Computed values

compound & space group & case & expt. & functional & result \\
\hline
NbSi₄Ti₄V₃ & No. 121 & - & - & SevenNet-l3i5 (machine-learned potential) & frequency of the lowest Γ-point optical mode (negative values denote imaginary frequencies) 82.91 cm-1 \\
PtS₃SeSn & No. 8 & [001] axis strained uniaxially by +3% & - & r²SCAN+D3(BJ) & frequency of the lowest Γ-point optical mode (negative values denote imaginary frequencies) 93.32 cm-1 \\
Cu₂Lu₂S₂SeTe & No. 8 & - & - & HSE06 & frequency of the lowest Γ-point optical mode (negative values denote imaginary frequencies) 57.48 cm-1 \\
As₄MgNa₂Rb₂Zn₃ & No. 42 & 4.5 GPa & - & HSE06 & frequency of the lowest Γ-point optical mode (negative values denote imaginary frequencies) 81.70 cm-1 \\
Hf2ZrCN & R3m & - & - & PET-MAD-S 1.6 (machine-learned potential) & frequency of the lowest Γ-point optical mode (negative values denote imaginary frequencies) 66.77 cm-1 \\
Na2CdCl4 & Cmmm & on the lattice of Na2MgCl4 & - & PBEsol & frequency of the lowest Γ-point optical mode (negative values denote imaginary frequencies) 63.87 cm-1; direction-averaged optical dielectric constant 2.824; zero-frequency electronic refractive index (directional average) 1.680 \\
SnSi3 & Imm2 & -0.8% uniaxial strain along [001] & - & PBEsol & frequency of the lowest Γ-point optical mode (negative values denote imaginary frequencies) 42.67 cm-1 \\
emplectite (BiCuS₂) & - & - & thermal conductivity 0.5 W/(m K) (300 K) & r2SCAN & frequency of the lowest Γ-point optical mode (negative values denote imaginary frequencies) 26.52 cm-1; isotropic average of the lattice thermal conductivity tensor at 300 K 2.836 W/mK; lattice thermal conductivity (κxx + κyy + κzz)/3 at 300 K with one isotope per element 2.840 W/mK \\